Simulation summary

PET-OMat-S (machine-learned potential) run on W2Ta3 [C2/m, no. 12] finished: bulk modulus = 223 GPa [measured: Ta0.6W0.4 (alloy, Im-3m): bulk modulus 237.9 GPa (298 K, ultrasonic pulse superposition)]
LDA run on NiLa2Se4 [Fmmm, no. 69] finished: calculated band gap = 0.00 eV
PBEsol run on Mn6S4SeTe [Cm], +1.5% uniaxial strain along [001], other dimensions held (remark: not the ground state) finished: density of states within about 0.4 eV of the Fermi level = 0.597 states/eV per atom, spin polarisation near the Fermi level = -23.06 %, largest spin moment on one atom = 4.225 μB, energy relative to the unstrained cell = 0.825 meV/atom, uniaxial stress, positive in tension = 0.852 GPa
PET-OMAD-S (machine-learned potential) run on Cu2YSi [Cmcm, no. 63] (remark: without LO-TO splitting) finished: top optical phonon = 331 cm⁻¹
MVS run on beta-tetrathiafulvalene (C6H4S4), under 3 GPa pressure finished: hole mass (harmonic mean over directions) = 1.815 m_e
PBEsol run on Mg2Cd3S3Se2 [R3m] finished: hole mass (harmonic mean over directions) = 0.342 m_e
LDA run on ScAuIn5 [P4/mmm], -1% uniaxial strain along [001] finished: calculated band gap = 0.00 eV
OFR2 run on Cs2SnCl4I2 [I4/mmm] finished: volume = 34.4 Å³ per atom
vdW-DF3-opt1 run on CoVGe [Pnma, no. 62] finished: density of states within about 0.4 eV of the Fermi level = 0.907 states/eV per atom
r2SCAN run on KRb2Ag3BiSb [R3m] finished: elastic Debye temperature = 120.5 K
r2SCAN run on TaHfCr2C2N2 [C2/m, no. 12] finished: volume = 10.3 Å³ per atom
rev-vdW-DF2 run on TaZrI6 [P-31m, no. 162] (remark: doubtful: a missing or small moment may come from starting with too little spin, or none) finished: density of states within about 0.2 eV of the Fermi level = 0.775 states/eV per atom